DFT results

| Formula | Symmetry | System | Theory | Remark | Result | measured |
|---|---|---|---|---|---|---|
| Ni15Al4 | P4/mmm | - | PBEsol | - | atomic volume 11.1 Å3/atom | - |
| YScAlN3 | Amm2 | - | PBE0 | - | calculated smallest direct gap 2.270 eV | - |
| W₂SSe₃ | - | two-dimensional (2D) nanosheet | PBEsol | - | mean NN distance 2.460 Å; thickness d from the bottommost to the topmost atom 3.398 Å; a 3.239 Å; b lattice parameter 5.605 Å; mean bond length between the W site and its 6 nearest neighbours 2.493 Å | - |
| MnIr₂Au | Pmm2, #25 | - | PBE | not the ground state | ρ 17.42 g/cc; mean NN distance 2.657 Å; a 2.815 Å; b lattice parameter 3.864 Å; c lattice constant 5.577 Å; d_avg (Ir site to first-shell neighbours) 2.840 Å | - |
| Na₂H₂SbCl | Pm, #6 | under 1 GPa | HSE06@PBE | - | calculated band-gap energy 1.05 eV | - |
| Co21B6Sn2 | Fm-3m | - | PBE | - | magnetization M 0.68 μ_B/atom | saturation moment per atom = 0.514 μB (tau (Cr23C6 type), per Co atom, extrapolated to 0 K and infinite field) |
| Hf₂S₃O | P2₁, #4 | +1.2% equibiaxial strain in (001) | PET-MAD-S 1.6 (machine-learned potential) | - | atomic volume 19.0 Å3/atom | - |
| S | P3₁21, #152 | - | PBE+D3+SOC | doubtful: it relaxed to a cell whose proportions differ from the given one's by over 8% | atomic volume 25.4 Å3/atom | S (Fddd): volume = 25.32 Å³/atom (diffraction) |